| crystal | symmetry | case | theory | average volume per atom [Å3/atom] | observed |
|---|---|---|---|---|---|
| Sn2GeSi5 | Cm, No. 8 | - | PET-MAD-S 1.6 (machine-learned potential) | 23.8 | - |
| SnPbSeTe | P4/mmm, No. 123 | - | PBE | 31.8 | - |
| Pt4GeSi3 | Pm | +0.5% biaxial strain in the (001) plane | PET-OMAD-S (machine-learned potential) | 15.3 | - |
| NbTaSi | Ima2, No. 46 | - | r2SCAN | 16.2 | - |
| SnSiO4 | Pmn21 | - | MACE-MPA-0 (machine-learned potential) | 10.2 | - |
| KScSn2O6 | Amm2, No. 38 | - | SevenNet-l3i5 (machine-learned potential) | 13.7 | - |
| Cu2CdSiSe4 | I-4, No. 82 | uniaxial [001] strain of +0.5% | PET-MAD-S 1.6 (machine-learned potential) | 22.5 | - |
| chalcopyrite AgInTe2 | - | - | PBE | 35.0 | volume = 33.02 Å³/atom (diffraction) |